Simulation summary

Q: What does G0W0 from HSE06 give for CuHg2GaS4 [I-4] (start: HSE06)?
A: The lowest direct QP gap from one-shot GW starting from HSE06 is 0.95 eV and the difference between the lowest direct and fundamental band gaps (E_dir − Eg) from G₀W₀ on top of HSE06 is 0.00 eV.

Task: estimate the G0W0 from HSE06 result for In3AgAs2Te2 [No. 115] (start: HSE06).
Answer: lowest direct QP gap from one-shot GW starting from HSE06 0.65 eV and difference between the lowest direct and fundamental band gaps (E_dir − Eg) from G₀W₀ on top of HSE06 0.00 eV

Task: estimate the G0W0 from HSE06 result for chalcopyrite CuGaTe2 [I-42d] (start: HSE06).
Answer: lowest direct QP gap from one-shot GW starting from HSE06 1.48 eV and difference between the lowest direct and fundamental band gaps (E_dir − Eg) from G₀W₀ on top of HSE06 0.00 eV
When CuGaTe2 (I-42d) is measured, the band gap is 1.24 eV (at about 300 K).